First-principles data

[HSE06+D3] CuTeSeCl (#14): theoretical E_gap = 2.02 eV
[PBEsol+DMFT] Mg4NiRhCo2Sb4 (I222): theoretical E_gap = 0.00 eV
[HSE12s] CuZn₈ (#139), (100) facet, slab thickness = 8.0 Å: theoretical E_gap = 0.00 eV
[HSE12] PtB, thin film exposing the (100) face, ≈8 Å thick, Pt → Co substitution at the outermost Pt sites: theoretical E_gap = 0.00 eV
[HSE06] Nb₂IrAl₃ (#194), (10-10) facet, slab thickness = 13.4 Å: theoretical E_gap = 0.00 eV
[PBEsol] Mg₄La₂NdAg₄ (#71): theoretical E_gap = 0.00 eV
[vdW-DF-C09] IrNiSn4 (P4/mmm), (101) surface, 3.6 Å film: theoretical E_gap = 0.00 eV
[r²SCAN+D3(BJ)-ATM] KNaC2 (Pnma), (010) surface, 10.9 Å film: theoretical E_gap = 4.12 eV
[HSE06] FeNi₂ (#189), (10-10) facet, slab thickness = 17.6 Å: theoretical E_gap = 0.00 eV
[HSE06+D3(BJ)] Mo₂Re₂S₅Te₃ (#6): theoretical E_gap = 0.00 eV
[LDA] Janus SnSSe, two-dimensional structure, number of layers: 2: theoretical E_gap = 0.72 eV [expt.: SnSSe (alloy, P-3m1): band gap 1.59 eV (nanostructure, diffuse reflectance)]
[HSE06] TbPtP (#187): theoretical E_gap = 0.00 eV
[PBEsol+D3(BJ)] BiInSe₃ (#62), (100) facet, slab thickness = 9.8 Å: theoretical E_gap = 0.83 eV [expt.: BiInSe3 (alloy, R-3m): band gap 0.85 eV (film, optical)]
[HSE06] Ca₃STe₂ (#194), (10-10) facet, slab thickness = 3.7 Å: theoretical E_gap = 1.42 eV
[HSE06] GaAl₂N₃ (#9), (010) facet, slab thickness = 9.4 Å: theoretical E_gap = 3.62 eV [expt.: GaAl2N3 (alloy, P63mc): band gap 4.87 eV (film, optical transmittance and reflectance)]
[HSE06] Cd₄AsSe₂I (#121), (100) facet, slab thickness = 12.4 Å: theoretical E_gap = 1.78 eV